Computed values

When Pt2S2SeTe (space group Cm) is calculated with HSE06 hybrid DFT, the calculated energy gap is 0.00 eV.

We ran HSE06+D3(BJ) on VHfTaS6 (space group R3) and found that its magnetic moment is 0.22 Bohr magnetons per atom.

When the barium scandium bismuth oxide Ba2ScBiO6 (space group Fm-3m) is calculated with AK13 (remark: doubtful), the hole eff. mass (directional harmonic avg.) is 1.439 m_0.

When Ba4MgIn3 intermetallic (space group R-3m) is calculated with DFT (PBEsol), the frequency of the lowest Γ-point optical mode (negative values denote imaginary frequencies) is 39.90 cm^-1.

We ran HSE06 hybrid DFT on the hafnium silver germanide HfAgGe2 (space group P4/nmm) and found that its incompressibility is 118 GPa.

We ran HSE06 hybrid DFT on WSi2 (space group Pnma) (remark: doubtful: it includes the strain energy of another functional's geometry) and found that its heat of formation is -0.37 eV/atom. Experimentally, WSi2 (I4/mmm) has a formation enthalpy of -92.885 kJ/mol.

When HgZn4SSe4 (space group I-4m2) is calculated with DFT (PBEsol), the frequency of the lowest Γ-point optical mode (negative values denote imaginary frequencies) is 22.69 cm^-1.

We ran r2SCAN+D3(BJ) on C6H5NO3 (space group P21/m) (at 1 GPa) and found that its CBM effective mass is 1.95 m_0.

When the praseodymium zirconium oxide Pr2ZrO2 (space group I4/mmm) is calculated with MACE-MPA-0 (machine-learned potential), the incompressibility is 64 GPa.

We ran r2SCAN meta-GGA on the plutonium bismuth nitride Pu4BiN3 (space group Pm-3m) and found that its mean density of states in a window of roughly ±0.2 eV centred on EF is 1.202 states/eV per atom, its electron spin polarization in an energy window around EF is 99.22 % and its largest on-site spin moment is 4.751 Bohr magnetons.

When Al4SiC4 (space group P63mc) (-1% biaxial strain in the (0001) plane) is calculated with CAM-B3LYP, the calculated smallest direct gap is 5.932 eV. Measurements on unstrained Al4SiC4 (hexagonal wurtzite-type Al4SiC4, P63mc) find a smallest direct gap of 3.2 eV (phase modulated spectroscopic ellipsometry).

We ran PBEsol+SOC on HfFe2Al (space group Fm-3m) (-2% uniaxial strain along [110]) and found that its magnetic moment is 0.22 Bohr magnetons per atom.